Computed values

At the AM05 level, a neutral H interstitial in Sn₂Ge₃SiN₈ (R3m, no. 160) (28-atom cell, chemical potentials of the pure elements) (remark: doubtful: it includes the strain energy of another functional's geometry) shows a formation energy of 1.35 eV.
According to r²SCAN, Al substituting for Si in palladium silicide (Fm3̄m, no. 225) (substituted fraction x = 1/8) has a substitution energy of -0.33 eV.
According to GGA-PBEsol, Zn substituting for Al (next to 4 Rh and 4 Ru) in Ru3RhAl4 (P4/mmm) (1 in 16) has a density of states within about 0.4 eV of the Fermi level of 0.613 states/eV per atom.
At the WC level, a neutral Pd antisite on the Y site in YPdGa₂ (Cmcm, no. 63) (32-atom cell, chemical potentials of the pure elements) (remark: doubtful: it includes the strain energy of another functional's geometry) shows a formation energy of 2.32 eV.
At the GGA-PBEsol level, Ga substituting for Al in Fe₂ZnAl (P4/mmm, no. 123) (substituted fraction x = 1/8) shows a lattice constant a of 3.623 Å, a lattice constant c of 3.687 Å, a mean distance from the doped site to its 12 nearest neighbours of 2.578 Å and a change in volume per atom of 0.065 %.
According to GGA-PBEsol, Ti₃Mo₂ (R3̄m, no. 166) has an elastic constant C33 of 267.6 GPa, an elastic constant C44 of 59.19 GPa, a Poisson's ratio (Hill average) of 0.345, a longitudinal speed of sound in a polycrystal of 5.804 km/s, a transverse speed of sound in a polycrystal of 2.822 km/s and an elastic Debye temperature of 376.9 K. As measured, Ti0.6Mo0.4 (alloy, bcc (β), Im-3m) has a Debye temperature of 365 K (calorimetric, low-temperature specific heat).
At the r²SCAN level, a film with its surfaces parallel to the (100) planes of Ir₃Ni (around 8 angstroms thick, outermost iridium swapped out for ruthenium) shows a density of states within about 0.2 eV of the Fermi level of 1.594 states/eV per atom.
At the MS1 level, Al substituting for W in D019 WIr₃ (P6₃/mmc, no. 194) (substituted fraction x = 1/6) shows a density of states within about 0.4 eV of the Fermi level of 0.428 states/eV per atom.
At the r²SCAN level, the (001) surface of IrAg2Zn8 (Immm) (11.4 Å film) shows a work function of 4.09 eV.
According to LDA, Ga substituting for Cu (site 1 of 2) in Cu2ZnSnS4 (I-4) (1 in 10) (remark: doubtful: it includes the strain energy of another functional's geometry) has a substitution energy of 0.68 eV.
At the r²SCAN level, H substituting for O (site 2 of 5) in silicon dioxide (Cmc2₁, no. 36) (substituted fraction x = 1/16) shows a substitution energy of 7.03 eV.
At the LDA level, Ta₃Nb₅P₈ (P1, no. 1) shows a calculated gap between filled and empty levels of 0.000 eV.
At the vdW-DF3-opt2 level, S substituting for O in Li₈TaO₆ (R3̄, no. 148) (4.17% S doping) shows a density of states within about 0.4 eV of the Fermi level of 0.326 states/eV per atom.
At the r2SCAN+SOC level, the (10-10) surface of Hf3PtCu2Zn3 (P-62m) (17.7 Å film) shows a work function of 3.91 eV.
At the rev-vdW-DF2 level, a neutral As antisite on the Pt site in YPtAs (P6₃/mmc, no. 194) (supercell size: 36 atoms) shows a density of states within about 0.4 eV of the Fermi level of 0.338 states/eV per atom.
According to LAK, Y₂Al₃S₆ (C2, no. 5) has a density of states within about 0.4 eV of the Fermi level of 0.322 states/eV per atom.
According to LDA, the LaYBC₂(100) surface (I4mm, no. 107) (slab thickness = 11.2 Å) (remark: doubtful: the cells may differ in a second way, such as a distortion that only some of them made, so their differences needn't come from the stated change) has a work function of 3.70 eV.
According to MACE-MPA-0 (machine-learned potential), alpha-PbO2-type stannic oxide (Pbcn, no. 60) has a volume of 12.3 Å³ per atom. Experiment gives SnO2 (P42/mnm) a volume of 11.92 Å³/atom (diffraction).
According to GGA-PBEsol, Bi substituting for Te in Fr₂ZnTe₂ (C2/c, no. 15) (substituted fraction x = 1/12) has a net spin moment of the cell of 1 μB and a largest spin moment on one atom of 0.299 μB.
At the r2SCAN+D3(BJ)-ATM+SOC level, a neutral Hf vacancy defect (next to 2 S and 4 Se) in Hf₃ZrS₂Se₆ (P1, no. 1) (36-atom cell, chemical potentials of the pure elements) (remark: doubtful: it includes the strain energy of another functional's geometry) shows a formation energy of 7.80 eV.
According to HSE06+D3, an ultrathin sheet of In₃Ga₃SeTe₅ (Cm, no. 8) (1-layer) has a calculated smallest direct gap of 2.083 eV.
According to N12, the SrRuGe₃(100) surface (I4mm, no. 107) (slab thickness = 13.3 Å) has a density of states within about 0.2 eV of the Fermi level of 0.594 states/eV per atom.
According to HSE, the BaMgS₂(100) surface (Pnma, no. 62) (slab thickness = 7.1 Å) has an ionization energy of 5.71 eV.
According to r2SCAN+rVV10, Bi substituting for Se in stannite Ag₂CdSnSe₄ (substituted fraction x = 1/20) (remark: doubtful: the moment doesn't fit the electron count, so bands are partly filled on this k-mesh) has a net spin moment of the cell of 0.750 μB and a largest spin moment on one atom of 0.240 μB.